First-principles data

RuIr7 (space group Fm-3m), manganese atom occupying an iridium lattice site (next to 12 Ir), 1 in 28; r2SCAN+rVV10; electronic density of states near the Fermi level (within about 0.4 eV): 0.909 states/eV per atom; spin polarisation near the Fermi level: -0.41 %; maximum local spin moment: 3.519 μB
HfZrSn2S8 (space group C2/m), As substituting for S (next to 1 Hf, 1 Sn and 1 Zr), 1 in 32; r2SCAN+D3(BJ) (remark: doubtful: it includes the strain energy of another functional's geometry); substitution energy: 2.73 eV
CsMo3S3 (space group P63/m), (0001) face, 6.6 Å film; LDA; WF: 3.80 eV
Mg2Cd3SSe4 (space group Imm2), arsenic atom occupying a selenium lattice site (next to 1 Cd and 3 Mg), 1 in 12; HSE12 (remark: doubtful); computed largest spacing between adjacent energy levels near the Fermi level: 1.362 eV
Nb4Ru5Zn (space group P4/mmm), neutral niobium on the ruthenium site (next to 8 Nb and 6 Ru), 40-atom cell; GGA-PBEsol (remark: doubtful: the cell isn't fully relaxed); electronic density of states near the Fermi level (within about 0.4 eV): 0.826 states/eV per atom
BeHgZnTe3 (space group Imm2), (010) face, 6.4 Å film; LDA; computed energy gap: 1.16 eV
AlGeP (space group P3m1), (11-20) face, 3.9 Å film; HSEsol; ionisation energy: 5.62 eV
cubic CrN, aluminum atom occupying a chromium lattice site, 12.5% Al; r²SCAN (remark: not the ground state); electronic density of states near the Fermi level (within about 0.4 eV): 0.370 states/eV per atom; spin polarisation near the Fermi level: 83.41 %; total magnetic moment per cell: 20.71 μB; maximum local spin moment: 2.656 μB
Ga3AlP3As (space group Pm); PET-OMAD-S (machine-learned potential); bulk modulus K: 75 GPa
body-centered cubic V; HSE06; electronic density of states near the Fermi level (within about 0.4 eV): 1.300 states/eV per atom
alpha-AgAlO2; r²SCAN; cell parameter a: 2.880 Å; lattice parameter c: 18.39 Å; vs lab value: a = 2.887, c = 18.316 Å (3-layer polytype, powder XRD)
MnCo5Ga4 (space group P4/mmm); r²SCAN (remark: doubtful); cell volume per atom: 11.7 Å3/atom
WTi2O6 (space group C222); GGA-PBEsol; electronic density of states near the Fermi level (within about 0.4 eV): 0.510 states/eV per atom; spin polarisation near the Fermi level: 8.67 %; maximum local spin moment: 0.295 μB
La3RhAu, (110) slab, about 12 Å thick (on the ordered crystal's own axes), with Y for the outermost La; r²SCAN; WF: 3.06 eV
Hg5Zn2Se7 (space group P1), As substituting for Se (site 2 of 4), 1 in 14; r²SCAN; computed gap between the highest occupied and lowest unoccupied levels: 0.000 eV
Hg3Zn4S7 (space group I-4m2), neutral Hg-on-Zn antisite (site 2 of 2), 28-atom cell, from the pure elements; GGA-PBEsol; defect formation enthalpy ΔHf: 1.31 eV
beta-H3Fe2O3Cl, chromium atom occupying an iron lattice site (4-fold site), 1 in 8; GGA-PBEsol; electronic density of states near the Fermi level (within about 0.4 eV): 0.528 states/eV per atom; spin polarisation near the Fermi level: -76.10 %; total magnetic moment per cell: 31.9 μB; maximum local spin moment: 3.572 μB
TlHClBr (space group Cm), (010) face, 12.5 Å film; HSE06; CBM depth below vacuum: 2.20 eV
AgAuHg2S2 (space group P-1); MACE-MPA-0 (machine-learned potential) (remark: doubtful: the cell and its end members may not have kept one structure); ΔE_mix vs. C2/m AuHgS and C2/m AgHgS: -8.800 meV atom⁻¹
Fe5CoGe6 (space group P2/m), tin atom occupying a germanium lattice site (next to 2 Co and 4 Fe), 1 in 12; BEEF-vdW (remark: doubtful: it includes the strain energy of another functional's geometry); substitution energy: 0.62 eV
Mg3ZnAl (space group C2/m), (100) surface, 10.4 Å film; r²SCAN; WF: 3.40 eV
In3Se2S (space group P3m1), neutral In-on-Se antisite (site 4 of 4), 48-atom cell; r2SCAN+D3(BJ)-ATM (remark: doubtful: the moment doesn't fit the electron count, so bands are partly filled on this k-mesh); total magnetic moment per cell: 0.556 μB; maximum local spin moment: 0.103 μB
Ru2IrRhCo3 (space group Pm); GGA-PBEsol; density ρ: 12.85 g/cm^3; average nearest-neighbor distance: 2.535 Å; cell parameter a: 4.545 Å; b lattice parameter: 2.624 Å; lattice parameter c: 14.69 Å; conventional unit-cell parameter β: 95.92 °
NaNiSO4F (space group C2/c), calcium atom occupying a sodium lattice site, 1 in 4; r2SCANh (remark: not the ground state); computed largest spacing between adjacent energy levels near the Fermi level: 3.575 eV; computed gap between the highest occupied and lowest unoccupied levels: 0.000 eV; total magnetic moment per cell: 7 μB; maximum local spin moment: 1.575 μB
NiCo3B2 (space group Fmm2); r²SCAN; electronic density of states near the Fermi level (within about 0.4 eV): 0.731 states/eV per atom; spin polarisation near the Fermi level: -59.01 %; maximum local spin moment: 1.379 μB
Cu2HfS3 (space group P21/m); HISS; computed energy gap: 1.75 eV
In2Ga2Se3Te (space group Pm), sheet, 1 layer; HSE06+D3 (remark: doubtful); ionisation energy: 6.37 eV
AuAl (space group Pnma), (010) face, 3.5 Å film; r2SCAN+SOC; WF: 4.41 eV
RuCo2PtAl4, (11-20) slab, about 8 Å thick ({110} on the underlying cubic axes), with Si for the outermost Al; GGA-PBEsol; average nearest-neighbor distance: 2.458 Å; z_max − z_min of the atomic positions: 6.268 Å; separation between a replacement atom and the closest atom in the rest of the thin film: 2.439 Å
CoPt3Se8 (space group R-3m), sheet, 2 layers; HSE06; electronic density of states near the Fermi level (within about 0.2 eV): 0.238 states/eV per atom
SrScAs (space group P4/nmm), neutral Sc vacancy, 48-atom cell, from the pure elements; r²SCAN; defect formation enthalpy ΔHf: 0.76 eV
CuAsSe2 (space group Pnma), neutral copper on the arsenic site, 32-atom cell, from the pure elements; PET-MAD-S 1.6+D3(BJ) (machine-learned potential); defect formation enthalpy ΔHf: 0.15 eV